Computed values

DFT (PBEsol) run on MgNb3Ir2NiIn2 (Amm2, #38) finished: mean atomic volume = 16.3 A^3/atom
DFT (PBEsol) run on ScTi3Bi2P2 (P-6m2, #187), P3m1-ordered, unlike-pair fraction 28% finished: Hill-averaged shear modulus GH = 46.99 GPa, polycrystalline Young's modulus (Hill) = 122.4 GPa, frequency of the highest optical mode at Γ in the computed cell = 420.2 1/cm, isotropic Poisson ratio (VRH) = 0.302, vL (polycrystal) = 4.774 km s⁻¹, vt (polycrystal) = 2.540 km s⁻¹
DFT (PBEsol) run on Zr3W3Ir2 (Pmm2, #25), lattice parameters set to Zr3Nb3Ir2 values finished: electronic density of states near the Fermi level (within about 0.2 eV) = 0.723 states/eV per atom
DFT (r2SCAN) run on MgPbSnTe3 (P3m1, #156), -3% uniaxial strain parallel to [0001] finished: theoretical minimum direct band gap = 0.753 eV
DFT (r2SCAN) run on Ni2Au3CuSn6 (P-31c, #163) finished: electronic density of states near the Fermi level (within about 0.4 eV) = 0.379 states/eV per atom
hybrid DFT (HSE06) run on CoSb2-type IrN2, -1.5% (100) biaxial strain (remark: doubtful) finished: harmonic average of the effective mass of holes over crystal directions = 0.400 m_e
DFT (LDA) run on Na3VTe4 (R3m), at 6 GPa finished: mean atomic volume = 23.6 A^3/atom
DFT (PBEsol) run on Zn2Sn2SiO8 (C2/m) finished: mean atomic volume = 12.4 A^3/atom
mBEEF run on beta-Li3PO4, -1% uniaxial strain parallel to [100] finished: strain energy per atom = 0.478 meV/atom, uniaxial stress (+ tensile, − compressive) = -1.155 GPa
DFT (r2SCAN) run on Ni3Mg (I4/mmm) finished: formation enthalpy = -0.01 eV per atom
PET-OMAD-S (machine-learned potential) run on Hf3Au (P4/mmm, #123) finished: mean atomic volume = 20.2 A^3/atom
DFT (PBEsol) run on Co2Al5 (P6_3/mmc, #194) finished: mean atomic volume = 13.5 A^3/atom [experiment: volume = 13.67 Å³/atom (diffraction)]
DFT (PBEsol) run on Zn3SnSe4 (I-42m, #121) finished: mean atomic volume = 25.6 A^3/atom
HSE06+D3 run on C7H8N4S (P2_1, #4), P = 2 GPa finished: ρ = 1.701 g/cm3, mean NN distance = 1.186 Å, shortest center-to-vertex distance in the H coordination polyhedron = 1.025 Å, longest H bond length in the first coordination shell = 1.091 Å, relative volume variation = -13.04 %
hybrid DFT (HSE06) run on Ni2Cu2Zn (R-3m) finished: mean atomic volume = 12.0 A^3/atom
rev-vdW-DF2 run on GaAs5Se6Te3 (P3m1), -1.5% biaxial strain in the (0001) plane finished: strain energy per atom = 3.484 meV/atom, average in-plane stress (tensile positive) = -1.528 GPa
r²SCAN+SOC run on Li3CeSb2 (P-3m1, #164), sheared by +1.2% between the [11-20] and [1-100] axes finished: largest single-site spin moment (m_max) = 0.992 μB, largest magnitude of the atomic orbital moment μL = 0.206 μB
hybrid DFT (HSE06) run on Co4ZnGa3 (R-3m, #166) finished: theoretical band gap = 0.00 eV
DFT (r2SCAN) run on KNbSe2 (P6_3/mmc, #194) finished: mean atomic volume = 22.9 A^3/atom [experiment: volume = 22.34 Å³/atom (diffraction)]
r²SCAN+D3(BJ) run on WMo3Se8 (P-6m2), -1% biaxial strain in the (0001) plane finished: mean atomic volume = 20.2 A^3/atom
SCAN run on Ca2Ir2Pb (Immm, #71) (remark: doubtful: it includes the strain energy of another functional's geometry) finished: formation enthalpy = -0.46 eV per atom
DFT (r2SCAN) run on L12 TiPd3, -3.6% uniaxial strain parallel to [111] finished: mean atomic volume = 14.6 A^3/atom [experiment: unstrained TiPd3 (Pm-3m): volume = 13.94 Å³/atom (diffraction)]
hybrid DFT (HSE06) run on changchengite (IrBiS), -3.6% [001] uniaxial strain, lateral dimensions fixed finished: theoretical minimum direct band gap = 1.741 eV, strain energy per atom = 24.50 meV/atom, uniaxial stress (+ tensile, − compressive) = -11.66 GPa
DFT (r2SCAN) run on Ti2N2S (Cmc2_1, #36), -1% uniaxial strain parallel to [001] finished: unit-cell parameter a = 11.42 Å, lattice constant b = 5.952 Å, unit-cell edge length c = 5.279 Å, ρ = 2.884 g/cm3, mean NN distance = 1.976 Å, shortest center-to-vertex distance in the Ti coordination polyhedron = 1.898 Å
HISS+SOC run on MAX-phase Nb2GaC, +1% [0001] uniaxial strain, lateral dimensions fixed finished: theoretical band gap = 0.00 eV
DFT (PBEsol) run on BaSr3Zr4O12 (Amm2) finished: theoretical band gap = 3.53 eV
DFT (r2SCAN) run on LuAlB2O6 (R-3, #148), +0.8% (0001) biaxial strain finished: median optical excitation energy = 12.27 eV, strain energy per atom = 1.385 meV/atom, average in-plane stress (tensile positive) = 3.440 GPa
DFT (r2SCAN) run on Cs4RbCuSb2 (R-3m), +2% uniaxial strain along [1-100] finished: mean atomic volume = 44.5 A^3/atom
vdW-DF-C09 run on TiAg6Al (Pmm2) finished: electronic density of states near the Fermi level (within about 0.2 eV) = 0.497 states/eV per atom, DOS spin polarization near EF = 9.54 %, largest single-site spin moment (m_max) = 0.369 μB
DFT (r2SCAN) run on CaY2Au2AgIn3 (Cm, #8) finished: mean atomic volume = 23.1 A^3/atom
hybrid DFT (HSE06) run on monoclinic Ba2BiTaO6, +1.5% [001] uniaxial strain, lateral dimensions fixed finished: theoretical minimum direct band gap = 3.529 eV, median optical excitation energy = 8.420 eV, strain energy per atom = 2.234 meV/atom, uniaxial stress (+ tensile, − compressive) = 3.490 GPa [experiment: Ba2BiTaO6 (R-3): band gap = 3.2 eV (film, 40 nm, optical absorption)]
DFT (PBEsol) run on SrV2O4 (Cmcm), on the lattice of CaV2O4 finished: bulk modulus B0 = 262 GPa